DFT results

Within SOGGA, tetragonal Cu4Pt (No. 87) is found to have an electronic density of states near the Fermi level (within about 0.2 eV) of 0.335 states/eV per atom.
Neutral indium on the sulfur site (In_S) (4-fold site) in cubic Co4InS8 (No. 216) (26-atom cell, from the pure elements) was studied in r²SCAN+rVV10 (remark: doubtful: it includes the strain energy of another functional's geometry), where its defect formation enthalpy ΔH_f equals 1.65 eV.
Within DFT (LDA), the (001) monoclinic Hf2N3Sc2 surface (No. 12) (10.8 Å film) (remark: doubtful: it includes the strain energy of another functional's geometry) is found to have a surface energy γ of 2.15 J/m².
hexagonal In3Sc10Te3 (No. 189) was studied in DFT (LDA), where its electronic density of states near the Fermi level (within about 0.4 eV) equals 0.896 states/eV per atom.
Within PET-OMat-S (machine-learned potential), the (101) tetragonal InS4Sc8 surface (No. 87) (3.4 Å film) is found to have a surface energy γ of 1.07 J/m².
Within DFT-HSE06, the (001) orthorhombic BaCaSn surface (No. 62) (19.1 Å film) is found to have a calculated E_g^dir of 0.711 eV.
A substitutional silicon impurity at the germanium site (Si_Ge) in tetragonal AgGe2Y2 (No. 127) (1 in 12) was studied in DFT-PBEsol, where its electronic density of states near the Fermi level (within about 0.4 eV) equals 0.456 states/eV per atom.
the (10-10) hexagonal AuCu2Mg3Y3 surface (No. 189) (12.8 Å film) was studied in r²SCAN+SOC, where its electronic density of states near the Fermi level (within about 0.2 eV) equals 0.855 states/eV per atom.
Within HISS, the (100) tetragonal BrCl5Cs2Ge surface (No. 107) (7.3 Å film) is found to have a calculated E_g^dir of 4.058 eV.
Within optB88-vdW, the neutral hafnium vacancy (V_Hf) (15-fold site) in monoclinic AlHf5Sn2 (No. 15) (32-atom cell) is found to have an electronic density of states near the Fermi level (within about 0.4 eV) of 0.850 states/eV per atom.
Within DFT-r2SCAN, wolframite-type MgO4W is found to have a length of lattice vector a of 4.685 Å, a b lattice parameter of 5.686 Å and a c-axis length of 4.923 Å. Measurements on it find a = 4.689, b = 5.675, c = 4.929 Å (on the paper's own axes).
Within r²SCAN+D3(BJ)-ATM, the (11-20) surface of Ti3InS6 (R-3) (5.8 Å film) is found to have an electronic density of states near the Fermi level (within about 0.2 eV) of 0.547 states/eV per atom.
tetragonal LuNb4Sc3Si4 (No. 107) was studied in PET-MAD-S 1.6 (machine-learned potential) (remark: doubtful: the cell and its end members may not have kept one structure), where its mixing energy relative to ScNbSi and LuNbSi in the P4/nmm structure equals 2.973 meV atom⁻¹.
Within DFT-PBEsol, a substitutional germanium impurity at the tungsten site (Ge_W) in D019 Co3W (No. 194) (1 in 6) is found to have a substitutional energy of 0.34 eV.
Within DFT-r2SCAN, neutral indium on the aluminum site (In_Al) (next to 6 In and 3 La) in trigonal AlInLa (No. 157) (27-atom cell) is found to have an electronic density of states near the Fermi level (within about 0.4 eV) of 0.560 states/eV per atom.
Within DFT (LDA), the (010) surface of CaO2 (C2/c) (8.9 Å film) (remark: doubtful: it includes the strain energy of another functional's geometry) is found to have a surface energy γ of 1.51 J/m².
the (101) tetragonal CrN surface (No. 87) (8.5 Å film) was studied in DFT-PBEsol, where its electronic density of states near the Fermi level (within about 0.2 eV) equals 0.542 states/eV per atom, its near-E_F spin polarization equals 10.36 % and its maximum atom-resolved spin moment equals 1.695 μB.
the (11-20) hexagonal PoSc surface (No. 194) (8.0 Å film) was studied in BEEF-vdW, where its electronic density of states near the Fermi level (within about 0.2 eV) equals 0.796 states/eV per atom.
A (110)-cut slab of Mg2Ni2Sc3 (about 11 Å thick (on the ordered crystal's own axes), with In for the outermost Mg) was studied in HSEsol, where its magnetic moment equals 0.01 μB/atom.
Within mBJ, La2FeAlO6 (C2/m) is found to have a calculated ε(lowest unoccupied) − ε(highest occupied) of 2.094 eV.
orthorhombic BaIn4Ir (No. 51) was studied in vdW-DF3-opt1, where its electronic density of states near the Fermi level (within about 0.4 eV) equals 0.369 states/eV per atom.
Within DFT-r2SCAN, Sb substituting for Ir in Cs2IrCl4Br2 (I4/mmm) (1 in 4) is found to have a length of lattice vector a of 7.571 Å, a c-axis length of 10.08 Å, a mean distance between the dopant and its 6 nearest neighbours of 2.465 Å and a lattice volume change on a per-atom basis of 1.747 %.
The (100) surface of TiNb2Ge2 (P4/mbm) (13.5 Å film) was studied in DFT-r2SCAN, where its mean nearest-neighbour distance equals 2.605 Å, its z_max − z_min of the slab's atomic positions equals 12.23 Å and its min. internuclear distance equals 2.563 Å.
A substitutional indium impurity at the germanium site (In_Ge) in monoclinic GeLa2NiO6 (No. 12) (1 in 4) was studied in r²SCANh (remark: not the ground state), where its calculated widest band gap in the vicinity of the Fermi level equals 2.262 eV, its calculated ε(lowest unoccupied) − ε(highest occupied) equals 0.000 eV, its M_tot per cell equals 7 μB and its maximum atom-resolved spin moment equals 1.677 μB.
A substitutional copper impurity at the aluminum site (Cu_Al) (site 1 of 2) in D022 Al3Ti (1 in 27) was studied in DFT-r2SCAN, where its length of lattice vector a equals 3.825 Å, its c-axis length equals 8.525 Å, its mean distance between the dopant and its 12 nearest neighbours equals 2.790 Å and its lattice volume change on a per-atom basis equals -0.375 %.
the (11-20) trigonal AsBaTl surface (No. 156) (6.9 Å film) was studied in r²SCAN+D4, where its surface energy γ equals 0.54 J/m².
A substitutional niobium impurity at the titanium site (Nb_Ti) (site 1 of 2) in tetragonal GeO8Ti3 (No. 115) (1 in 12) was studied in DFT-r2SCAN, where its substitutional energy equals 1.67 eV.
Within DFT-PBEsol, a neutral In vacancy (site 2 of 2) in ZnIn2TiO6 (R3) (40-atom cell) is found to have a M_tot per cell of 3 μB and a maximum atom-resolved spin moment of 0.361 μB.
A free-standing 2D crystal of PS4Sc was studied in DFT-HSE06, where its calculated widest band gap in the vicinity of the Fermi level equals 3.031 eV and its calculated ε(lowest unoccupied) − ε(highest occupied) equals 3.031 eV.
Within DFT-PBEsol, the (111) L12-ordered AgCu3 surface (6.4 Å film) (remark: doubtful: the k-mesh, or the interpolation on it, may be too coarse) is found to have an electronic density of states near the Fermi level (within about 0.2 eV) of 0.583 states/eV per atom.
Within DFT-r2SCAN, hexagonal Ca2Ir3V (No. 194) is found to have a length of lattice vector a of 5.536 Å and a c-axis length of 7.918 Å.
The neutral antimony vacancy (V_Sb) in trigonal BGaPSb (No. 156) (36-atom cell) was studied in DFT-HSE06, where its calculated widest band gap in the vicinity of the Fermi level equals 0.389 eV, its calculated ε(lowest unoccupied) − ε(highest occupied) equals 0.061 eV, its M_tot per cell equals 1 μB and its maximum atom-resolved spin moment equals 0.118 μB.